Calculated properties

Calculations on the (010) face of aluminum niobate [Cmmm] (9.7 Å thick) with HSE06 yield an EA of 5.23 eV.
With WC, we obtain for the (11-20) surface of Ga3P2As [P3m1] (5.8 Å film) an EA of 4.97 eV.
Calculations on the (11-20) face of ilmenite sodium bismuthate [R-3] (5.6 Å thick) with r2SCAN yield an EA of 5.46 eV.
Calculations on the (110) surface of α-CsCl [Pm-3m] (5.8 Å film) with PBEsol yield an EA of 1.03 eV.
With rev-vdW-DF2, we obtain for a sheet of 2H-tungsten disulfide (3-layer) an EA of 4.22 eV. Measurements on WS2 (R3m) find an electron affinity of 3.62 eV (film, 1 layer, inverse photoemission with UPS).
With revPBE, we obtain for a sheet of Ga6TeSe5 (remark: doubtful) an EA of 3.62 eV.
With PBEsol, we obtain for the (11-20) surface of CdZn4S4Se [R3m] (3.9 Å film) an EA of 3.50 eV.
With PBE, we obtain for the (100) face of stishovite (silica) (8.5 Å thick) an EA of 4.02 eV. As measured, SiO2 (amorphous) has an electron affinity of 0.9 eV (300 K, approximate).
With PBEsol, we obtain for a (10-10) film of CdTe (about 12 Å thick, with Se for the outermost Te) an EA of 4.38 eV.
With r²SCAN+rVV10, we obtain for a sheet of SnZrS4 [C2/m] (3-layer) an EA of 6.30 eV.
Calculations on the (11-20) face of Cd3S2Te [P-3m1] (8.0 Å thick) with r2SCAN yield an EA of 4.59 eV.
With HSE06@PBE, we obtain for the (001) face of AlGaS3 [C2/m] (6.9 Å thick) an EA of 4.48 eV.
With PBE+D3(BJ), we obtain for a sheet of InSbTe3 [R3m] (1L) (remark: doubtful) an EA of 4.51 eV.
Calculations on the (100) surface of Cs2TiBrICl4 [I4mm] (7.4 Å film) with B3LYP yield an EA of 4.06 eV.
Calculations on the (11-20) face of AlGaPSb [R3m] (4.1 Å thick) with revPBE yield an EA of 3.61 eV.
With r2SCAN, we obtain for the (100) surface of chalcostibite CuSbS2 [Pnma] (12.0 Å film) an EA of 4.79 eV. In experiments on CuSbS2 (Pnma), the electron affinity is 3.43 eV (XPS).